Q: What does DFT (r2SCAN) give for the (11-20) surface of TiNbAlC (space group P-6m2) (4.6 Å film)?
A: The work function is 3.73 eV.

Task: estimate the DFT (PBE) result for WC-type tantalum carbide(11-20) surface (9.1 Å film).
Answer: work function 4.11 eV
Experiment gives TaC (Fm-3m) a work function of 3.8 eV.

Task: estimate the DFT (PBEsol) result for the (110) surface of AlSb (space group F-43m) (6.5 Å film).
Answer: work function 4.97 eV
In experiments on it, the work function is 4.86 eV ((110) face).

Task: estimate the DFT (PBE) result for the (110) surface of rock-salt HfN (space group Fm-3m) (4.8 Å film).
Answer: work function 3.68 eV
Measurements on HfN (Fm-3m) find a work function of 3.7 eV.

Q: What does DFT (PBE) give for tetragonal tungsten disilicide(110) surface (space group I4/mmm) (9.1 Å film)?
A: The work function is 4.32 eV.
Measurements on WSi2 (I4/mmm) find a work function of 4.62 eV.

Q: What does DFT (PBEsol) give for PtMg2Si(10-10) surface (space group P6_3/mmc) (3.7 Å film)?
A: The work function is 3.37 eV.

Task: estimate the RPBE result for the (0001) surface of D019 Ti3Sn (space group P63/mmc) (7.0 Å film).
Answer: work function 3.71 eV

Q: What does DFT (LDA) give for CuNiSb2(11-20) surface (space group P-3m1) (8.1 Å film)?
A: The work function is 4.78 eV.

Task: estimate the DFT (PBE) result for half-Heusler NiMnAs(110) surface (8.0 Å film).
Answer: work function 4.32 eV

Task: estimate the DFT (LDA) result for a (001) surface slab of gold (about 10 Å thick, with Cu for the outermost Au).
Answer: work function 4.34 eV

Task: estimate the DFT (PBE) result for Li2LuMg(110) surface (space group Fm-3m) (5.0 Å film).
Answer: work function 3.10 eV

Task: estimate the DFT (r2SCAN) result for TaYC2(11-20) surface (space group R-3m) (8.1 Å film).
Answer: work function 3.36 eV